DFT results

TiNbAlC (space group P-6m2), Si substituting for Al (next to 6 Al and 6 Nb), 1 in 8; PBEsol; density of states within about 0.4 eV of the Fermi level: 0.379 states/eV per atom
SnGeSTe(010) surface (space group Cm, monoclinic), 6.3 Å film; PBE; surface energy: 0.29 J/m2
InGa2As3(100) surface (space group Imm2, orthorhombic), 6.1 Å film; PET-MAD-S 1.6+D3(BJ) (machine-learned potential); surface energy: 0.80 J/m2
ScNiSi (space group Pnma, orthorhombic); PBE; density of states within about 0.4 eV of the Fermi level: 0.526 states/eV per atom
dhcp Al (space group P63/mmc), (0001) surface, 16.6 Å film; PBEsol; work function: 4.18 eV; vs experiment: Al (phase not stated): work function 4.25 eV (vacuum work function)
Si2CGe (space group P3m1), neutral Si vacancy (site 1 of 4), 32-atom cell; PBEsol; largest shift of a host atom: 0.453 Å
K2ZnS2O6 (space group R-3m, rhombohedral); PBEsol; energy of formation: -1.64 eV/atom
Li2CO3 (space group P21/m); PBEsol; mean distance from Li to its 3 nearest neighbours: 1.930 Å
TaWTe4 (space group P-6m2, hexagonal); SCAN; density of states within about 0.4 eV of the Fermi level: 0.430 states/eV per atom
LaGeSn (space group I-4m2); r2SCAN; volume: 27.5 Å³/atom
rutile ruthenium dioxide; vdW-DF-C09; volume: 10.4 Å³/atom; vs experiment: volume 10.45 Å³/atom (diffraction)
ordered GeS0.25Se0.75 (space group Pm, monoclinic), Al atom occupying a Ge lattice site (site 3 of 4), 1 in 16; HSEsol; calculated widest gap near the Fermi level: 0.573 eV; calculated gap between filled and empty levels: 0.573 eV; net spin moment of the cell: 1 μB; largest spin moment on one atom: 0.179 μB; vs experiment: GeS0.25Se0.75 (alloy, Pnma): band gap 1.27 eV (nanostructure, diffuse reflectance)
bcc indium, substitutional Cd atom, 1 in 32; PBE (remark: doubtful); density of states within about 0.4 eV of the Fermi level: 0.528 states/eV per atom
Li4RhH4(001) surface (space group I4/m, tetragonal), 6.0 Å film; r2SCAN; density of states within about 0.2 eV of the Fermi level: 0.134 states/eV per atom
ordered Pt2Ge0.25Si0.75 (space group P2/m, monoclinic), neutral Pt vacancy defect (next to 1 Ge, 6 Pt and 3 Si), 24-atom cell, from the pure elements; r2SCAN (remark: doubtful: it includes the strain energy of another functional's geometry); defect formation energy: 1.58 eV
Mg3H2Cl4 (space group I4/mmm, tetragonal); PBEsol; bulk modulus: 27 GPa
In3GaAlSb5 (space group R3m, rhombohedral), Pb atom occupying an In lattice site (site 2 of 3), 1 in 12; r2SCAN; calculated gap between filled and empty levels: 0.000 eV
RuCuAl4 (space group R-3m, rhombohedral), Zn atom occupying an Al lattice site (10-fold site), 25% Zn; PBEsol; density of states within about 0.4 eV of the Fermi level: 0.447 states/eV per atom
TaNbCN (space group R3m, rhombohedral), neutral C vacancy defect, 28-atom cell, from the pure elements; MACE-MPA-0 (machine-learned potential); defect formation energy: 0.68 eV
Pt3SSe5, N atom occupying a S lattice site in a sheet, 1 in 4; HSEsol (remark: doubtful); ionization energy: 6.39 eV
CoNiSi4 (space group P4/mmm), (101) surface, 12.3 Å film; rVV10 (remark: doubtful: it includes the strain energy of another functional's geometry); surface energy: 1.40 J/m2
NbWTe2S2, sheet; PBE (remark: doubtful); density of states within about 0.4 eV of the Fermi level: 0.498 states/eV per atom
InSbSe3, neutral antisite Se on the Sb sublattice in a sheet, 20-atom cell, from the pure elements; LDA (remark: doubtful: it includes the strain energy of another functional's geometry); defect formation energy: 1.11 eV
Ca3MnO4(010) surface (space group C2/m, monoclinic), 6.6 Å film; rigid-ion Morse (force field); surface energy: 1.47 J/m2
La2TiBiO6 (space group R3, rhombohedral); PBE; largest spin moment on one atom: 0.121 μB
RuNiAl6(11-20) surface (space group P-6m2, hexagonal), 8.4 Å film; LDA; surface energy: 1.40 J/m2
K3Ta2NbO9 (space group P-3m1, trigonal), neutral O vacancy defect (next to 2 Ta), 30-atom cell; LDA; net spin moment of the cell: 0.005 μB; largest spin moment on one atom: 0.001 μB
ordered Hf0.5Zr0.5Cl4 (space group P2, monoclinic); PBE+D3(BJ); mean electronic relative permittivity: 3.307; long-wavelength refractive index (mean over directions): 1.819
IrCu2Al3 (space group Cmmm, orthorhombic), neutral antisite Cu on the Al sublattice (8-fold site), 24-atom cell, from the pure elements; LDA (remark: doubtful: it includes the strain energy of another functional's geometry); defect formation energy: 0.78 eV
anatase hafnium oxide(100) surface, 8.0 Å film; PBE; electron affinity: 2.49 eV; vs experiment: HfO2 (phase not stated): electron affinity 2.7 eV
ordered GeSe0.5Te0.5(010) surface (space group Cm, monoclinic), 6.1 Å film; HSE06; ionization energy: 5.35 eV
MoGeSi (space group I4mm); PET-OMat-S (machine-learned potential); volume: 14.4 Å³/atom